{"formula": "Na3LaO3", "sg": "No. 148", "xc": "HSE06", "heat of formation [eV per atom]": -2.02}
{"formula": "perovskite YScO3", "xc": "r2SCAN", "heat of formation [eV per atom]": -3.86}
{"formula": "IrAl3", "sg": "No. 194", "xc": "r2SCAN", "heat of formation [eV per atom]": -0.75}
{"formula": "CrNbO4", "sg": "No. 12", "xc": "r²SCAN+U", "heat of formation [eV per atom]": -2.75}
{"formula": "AsS2", "sg": "No. 5", "xc": "r2SCAN", "heat of formation [eV per atom]": -0.12}
{"formula": "Li3Cd", "sg": "No. 139", "xc": "r2SCAN", "heat of formation [eV per atom]": -0.17}
{"formula": "CaAl2O4", "sg": "No. 11", "xc": "r²SCAN+rVV10", "heat of formation [eV per atom]": -3.40, "expt.": "CaAl2O4 (amorphous): formation enthalpy = -550 kcal/mol"}
{"formula": "NaHf3N4", "sg": "No. 194", "xc": "PBEsol", "heat of formation [eV per atom]": -1.60}
{"formula": "ZnAlAsS", "sg": "No. 160", "xc": "HSE06+D3", "heat of formation [eV per atom]": -0.75}
{"formula": "RbHoBr4", "sg": "C2/c", "xc": "r²SCAN+rVV10", "heat of formation [eV per atom]": -2.06}
{"formula": "HfFe4P2", "sg": "No. 136", "xc": "r2SCAN", "heat of formation [eV per atom]": -0.57}
{"formula": "Au2TeS", "sg": "No. 8", "xc": "r²SCAN+D4", "heat of formation [eV per atom]": -0.08}
{"formula": "W2SbAs3O12", "sg": "Pm", "xc": "r2SCAN", "heat of formation [eV per atom]": -1.73}
{"formula": "Gd2PdAs2", "sg": "No. 194", "xc": "r2SCAN", "heat of formation [eV per atom]": -1.46}
{"formula": "YNb3O9", "sg": "Pmc21", "xc": "r2SCAN", "heat of formation [eV per atom]": -3.09}
{"formula": "Zn2SnO4", "sg": "P4122", "xc": "r²SCAN+rVV10", "heat of formation [eV per atom]": -1.79}
{"formula": "Na4Mn3Sb2O10", "sg": "No. 2", "xc": "r²SCAN+U", "heat of formation [eV per atom]": -1.90}
{"formula": "Ba2H2O", "sg": "No. 72", "xc": "HSEsol", "heat of formation [eV per atom]": -1.38}
{"formula": "Cu2Al2Se3S", "sg": "No. 5", "xc": "r2SCAN", "heat of formation [eV per atom]": -0.80}
{"formula": "InSn2S4", "sg": "R-3m", "xc": "r²SCAN+rVV10", "heat of formation [eV per atom]": -0.54}
{"formula": "AuPb3", "sg": "No. 121", "xc": "PBEsol", "heat of formation [eV per atom]": -0.05, "expt.": "formation enthalpy = -6.41 kJ/mol (at 298 K, by solution calorimetry in liquid lead)"}
{"formula": "Mg4CdTe5", "sg": "P3m1", "xc": "HSE06", "heat of formation [eV per atom]": -0.95}
{"formula": "LaAg2In", "sg": "Fm-3m", "xc": "r2SCAN", "heat of formation [eV per atom]": -0.40}
{"formula": "BeZnSi2P4", "sg": "No. 121", "xc": "HSE06", "heat of formation [eV per atom]": -0.39}
{"formula": "CrB-type LaGa", "sg": "Cmcm", "xc": "r2SCAN", "heat of formation [eV per atom]": -0.69}
{"formula": "Sc2In2Se", "sg": "No. 166", "xc": "PBEsol", "heat of formation [eV per atom]": -0.79}
{"formula": "Ti3PO2", "sg": "P-3m1", "xc": "r2SCAN", "heat of formation [eV per atom]": -1.97}
{"formula": "Li4La3Sb4", "sg": "No. 71", "xc": "r²SCAN+rVV10", "heat of formation [eV per atom]": -1.10}
{"formula": "Y2ZrO5", "sg": "Cmc21", "xc": "r2SCAN", "heat of formation [eV per atom]": -3.81}
{"formula": "NbNi2B2", "sg": "No. 12", "xc": "r2SCAN", "heat of formation [eV per atom]": -0.41}
{"formula": "ZrNi5B2", "sg": "No. 71", "xc": "r2SCAN", "heat of formation [eV per atom]": -0.46}
{"formula": "Ni2Pt7", "sg": "No. 162", "xc": "r2SCAN", "heat of formation [eV per atom]": -0.09}